DFT results

Q: What does PBEsol give for As4GaIn4P (Cm)?
A: The Debye temperature from elastic wave velocities is 262.1 K.

As measured, ZnV2O4 (I41/amd) has a = 5.953, c = 8.374 Å (1.8 K, neutron powder diffraction).
Q: What does PBEsol give for the zinc vanadium oxide ZnV2O4 (I4_1/amd)?
A: The unit cell dimension a is 5.839 Å and the length of lattice vector c is 8.381 Å.

Task: estimate the r²SCAN result for the (001) surface of TiV3 (Cmcm) (4.2 Å film).
Answer: average nearest-neighbor distance 2.393 Å, slab thickness between the outermost nuclei 2.830 Å and minimum distance between any two atoms 2.330 Å

Q: What does HISS give for the (010) surface plane of Ba3F3N (P2_1/m) (10.0 Å film)?
A: The electron affinity is 0.88 eV.